Simulation summary

When NaAlSi (P4/nmm) is measured, the volume is 21.03 Å³/atom (diffraction). At the SevenNet-l3i5 (machine-learned potential) level, NaAlSi (P4/nmm) shows an average volume per atom of 20.8 Å³/atom. At the DFT (LDA) level, Zn2PCl (P3m1) shows an average volume per atom of 20.9 Å³/atom. At the DFT-PBEsol level, ordered ZnS0.6Se0.4 (R3m) (at 1 GPa) shows a lattice constant a of 3.845 Å, a lattice constant c of 47.26 Å, a crystal density of 4.785 g/cm³, an average nearest-neighbor distance of 2.330 Å, a minimum first-shell coordination distance d_min of S of 2.302 Å and a largest S–ligand distance in the first coordination shell of 2.335 Å. Experiment gives Mg0.25Zn0.75O (alloy, wurtzite, P63mc) a band gap of 3.8 eV (film, 300 K, optical absorption). At the HSE06@PBE level, ordered Mg0.25Zn0.75O (Amm2) (uniaxial strain ∥ [010]: -1.6%) shows a calculated smallest valence-to-conduction band gap at the same k-point of 2.982 eV. According to DFT-PBE, TiMoCN (R3m) has an average volume per atom of 10.1 Å³/atom. At the DFT-PBEsol level, technetium trioxide (Pm-3m) shows an average volume per atom of 12.9 Å³/atom. At the MACE-MPA-0 (machine-learned potential) level, Al1 Fe1 La2 O6 (I4/m) shows a softest optical mode frequency at q = 0 (negative if unstable) of -109.8 cm^-1. According to DFT-PBEsol, In1 Th2 (I4/mcm) has a D(E) averaged from about 0.2 eV below to about 0.2 eV above EF of 0.999 states/eV per atom. At the DFT-PBE level, C1 Ga1 Ge1 Nb1 (R3m) shows a formation energy from the elements of 0.26 eV per atom. According to DFT (LDA), sodium disulfide (Pm-3m) has a D(E) averaged from about 0.2 eV below to about 0.2 eV above EF of 0.873 states/eV per atom and a mean Fermi velocity ⟨vF⟩ of 5.090 10⁵ m/s. At the DFT-PBE level, MgZnSe2 (P3m1) shows a softest optical mode frequency at q = 0 (negative if unstable) of 51.75 cm^-1 and a direction-averaged optical dielectric constant of 5.867. At the DFT-PBE level, Cr3Si-type Nb3Pt shows a D(E) averaged from about 0.2 eV below to about 0.2 eV above EF of 1.248 states/eV per atom. At the SevenNet-0+D3(BJ) (machine-learned potential) level, AlB5N6 (Amm2) shows a formation energy from the elements of -1.10 eV per atom. At the HSEsol level, O6 Pb2 Sn1 Ti1 (Amm2) shows a calculated smallest valence-to-conduction band gap at the same k-point of 3.410 eV. According to vdW-DF-C09, Cl1 Nb1 P1 (P-6m2) has a calculated electronic band gap of 0.00 eV. According to DFT-PBEsol, B1 Ga1 N1 Sb1 (R3m) (at 3 GPa) has an average volume per atom of 14.6 Å³/atom. At the GFN1-xTB (tight binding) level, wurtzite copper(I) chloride ((0001) in-plane biaxial strain of -3%) shows a softest optical mode frequency at q = 0 (negative if unstable) of 51.36 cm^-1. At the optB88-vdW level, PbSn4S5 (I4/mmm) shows an average volume per atom of 26.3 Å³/atom. Experiment gives Fe3Si (Fm-3m) an ordered moment of 2.3 μB (DO3, for Fe, B site, neutron diffraction). At the DFT (r2SCAN) level, triiron silicide (Fm-3m) shows a D(E) averaged from about 0.2 eV below to about 0.2 eV above EF of 0.664 states/eV per atom, a mean Fermi velocity ⟨vF⟩ of 4.263 10⁵ m/s, a spin polarisation in the vicinity of the Fermi level of -29.85 % and a maximum site-projected spin moment of 2.606 μB. According to GW (G0W0@PBE), MgScSe2I (I-4m2) has a calculated electronic band gap of 3.17 eV. At the DFT-PBE level, MgCdTe2 (P3m1) (+3% shear strain between [1-100] and [0001]) shows an average nearest-neighbor distance of 2.831 Å, a minimum first-shell coordination distance d_min of Mg of 2.820 Å and a largest Mg–ligand distance in the first coordination shell of 2.831 Å. At the DFT-PBE level, HfZrN2F2 (P-4m2) (+1% uniaxial strain along [110]) shows an average volume per atom of 11.7 Å³/atom. According to DFT (r2SCAN), ScGa2Y3N6 (C2/m) (on the lattice of ScGa2In3N6) has an average nearest-neighbor distance of 2.209 Å and a mean Y-site bond distance (CN = 6) of 2.316 Å. According to HSE06@PBE, As1 Br6 Cs2 Rb1 (Fm-3m) ((001) in-plane biaxial strain of +1.5%) has a calculated smallest valence-to-conduction band gap at the same k-point of 3.704 eV.